DFT results

- Al₂BaO₆Te (space group P1̄, no. 2): r²SCAN calculated bandgap energy 0.2 eV
- O₄Sn₃ (space group P2₁/c, no. 14): HSE calculated bandgap energy 2.5 eV; vs experimental value: O4Sn3 (P21/c): band gap 2.46 eV (powder, nanostructure, UV-vis diffuse reflectance)
- N₂WZn (space group P3m1, no. 156): r²SCAN calculated bandgap energy 0.2 eV
- O₅W₃ (space group Pnnm, no. 58): r²SCAN calculated bandgap energy 0.3 eV
- AgAsO₆Te (space group P3̄1c, no. 163): HSE calculated bandgap energy 2.1 eV
- PtRh2Se5 (space group R-3m): r²SCAN+rVV10 calculated bandgap energy 0.0 eV
- Ba4SnIr2O12 (space group R-3m): HSE calculated bandgap energy 2.1 eV
- Nb2Cu2B (space group C2/m): r²SCAN calculated bandgap energy 0.0 eV
- K3Ni2SbO6 (space group C2/m): HSE calculated bandgap energy 4.3 eV
- BeF₆Si (space group R3̄, no. 148): r²SCAN calculated bandgap energy 9.7 eV
- Ge₂MoO₆ (space group Pbcn, no. 60): HSE calculated bandgap energy 1.6 eV
- wurtzite AlN (space group P6₃mc, no. 186): GW (G₀W₀@r²SCAN) calculated bandgap energy 6.4 eV; vs experimental value: band gap 6.2 eV (2H, direct)
- TiTa2AgZnSn2Ge (space group Cm), no spin: r²SCAN calculated bandgap energy 0.0 eV
- W2O3 (space group R-3c): r²SCAN calculated bandgap energy 0.0 eV
- monoclinic CuNb₂O₆ (space group P2₁/c, no. 14): r²SCAN calculated bandgap energy 1.3 eV; vs experimental value: CuNb2O6 (phase not stated): band gap 1.9 eV
- Be₄CaMgP₄ (space group P2/m, no. 10): HSE calculated bandgap energy 1.5 eV
- CaNiO₄Sc (space group P2₁/c, no. 14): HSE calculated bandgap energy 2.8 eV
- As₄Ga₂GeZn (space group I4̄2m, no. 121): HSE calculated bandgap energy 1.2 eV
- In₂O₈RuV (space group P2/c, no. 13): HSE calculated bandgap energy 2.2 eV
- F₂SeV (space group P1, no. 1): r²SCAN+U+rVV10 calculated bandgap energy 0.0 eV
- K₂O₂STi (space group Cmcm, no. 63): HSE calculated bandgap energy 3.7 eV
- CaCr₃Cs₃I₁₂Rb (space group R3̄, no. 148): HSE calculated bandgap energy 1.7 eV
- CrRuTe3 (space group P2/m): r²SCAN+rVV10 calculated bandgap energy 0.0 eV
- defect chalcopyrite CdGa₂Se₄: r²SCAN+rVV10 calculated bandgap energy 2.0 eV; vs experimental value: band gap 2.32 eV (defect chalcopyrite, direct, unpolarized optical absorption)